{"formula": "Si1 Sn3", "sg": "P-4m2", "xc": "PET-OMat-S (machine-learned potential)", "cell volume per atom [Å3/atom]": 32.2}
{"formula": "C1 Si1 V2", "sg": "R-3m", "xc": "r2SCAN", "cell volume per atom [Å3/atom]": 11.4}
{"formula": "Pd2 Si1", "sg": "P-62m", "xc": "SevenNet-0 (machine-learned potential)", "remark": "doubtful: it relaxed to a cell whose proportions differ from the given one's by over 8%", "cell volume per atom [Å3/atom]": 14.6, "measured": "volume = 13.94 Å³/atom (diffraction)"}
{"formula": "NiAs2", "sg": "Fm-3m", "xc": "LDA", "cell volume per atom [Å3/atom]": 16.0, "measured": "NiAs2 (Pnnm): volume = 16.29 Å³/atom (diffraction)"}
{"formula": "Ir5CoAl6", "sg": "Cmmm", "xc": "PBE", "cell volume per atom [Å3/atom]": 13.4}
{"formula": "BiSbSTe2", "sg": "C2/m", "xc": "PBE+D3(BJ)", "cell volume per atom [Å3/atom]": 29.7}
{"formula": "Ta2W2Mo", "sg": "Cm", "xc": "EAM (force field)", "cell volume per atom [Å3/atom]": 16.6}
{"formula": "Al2 Pd5 Pt7 Zn2", "sg": "I-42m", "xc": "PBEsol", "cell volume per atom [Å3/atom]": 14.4}
{"formula": "Li1 Na1 O6 Ta2", "sg": "R3", "xc": "PBE", "cell volume per atom [Å3/atom]": 11.7}
{"formula": "Cd1 Te1", "xc": "SevenNet-l3i5+D3(BJ) (machine-learned potential)", "cell volume per atom [Å3/atom]": 34.7, "measured": "volume = 34.01 Å³/atom (diffraction)"}
{"formula": "Bi1 Cl8 Nb1", "sg": "P2", "xc": "PBE+D3(BJ)", "cell volume per atom [Å3/atom]": 28.8}
{"formula": "Ag2 P2 S5 Te1", "sg": "Cm", "xc": "PBE", "cell volume per atom [Å3/atom]": 26.1}
{"formula": "Se2 Ta1", "sg": "P6_3/mmc", "xc": "LDA", "cell volume per atom [Å3/atom]": 21.0, "measured": "volume = 21.58 Å³/atom (diffraction)"}
{"formula": "Nb1 O5 V1", "sg": "P2/m", "xc": "PBE", "cell volume per atom [Å3/atom]": 16.1}
{"formula": "C1 Ge3", "sg": "P-4m2", "xc": "PBEsol", "cell volume per atom [Å3/atom]": 16.9}
{"formula": "As1 Ga2 In6 P6 Sb1", "sg": "Cm", "xc": "AM05", "cell volume per atom [Å3/atom]": 25.9}
{"formula": "monoclinic In2Ge2O7", "xc": "SevenNet-l3i5+D3(BJ) (machine-learned potential)", "cell volume per atom [Å3/atom]": 13.3, "measured": "volume = 12.73 Å³/atom (300 K, diffraction)"}
{"formula": "Al4 F3 N3", "sg": "C2", "xc": "PET-MAD-S 1.6 (machine-learned potential)", "cell volume per atom [Å3/atom]": 9.7}
{"formula": "Pt2 Si1", "sg": "P-62m", "xc": "PET-OMAD-S (machine-learned potential)", "cell volume per atom [Å3/atom]": 14.3, "measured": "Pt2 Si1 (I4/mmm): volume = 15.49 Å³/atom (diffraction)"}
{"formula": "Al9 Ba1 Ni2", "sg": "P6/mmm", "xc": "PBEsol", "cell volume per atom [Å3/atom]": 17.7}
{"formula": "Co1 Fe4", "sg": "R-3m", "xc": "EAM (force field)", "cell volume per atom [Å3/atom]": 11.6}
{"formula": "CsKPtC2", "sg": "P3m1", "xc": "PBE", "cell volume per atom [Å3/atom]": 27.7}
{"formula": "LuOs2", "sg": "P63/mmc", "xc": "PET-OMat-S (machine-learned potential)", "cell volume per atom [Å3/atom]": 17.6}
{"formula": "La2 Lu1 O6 Y1", "sg": "Cm", "xc": "PBE", "cell volume per atom [Å3/atom]": 15.0}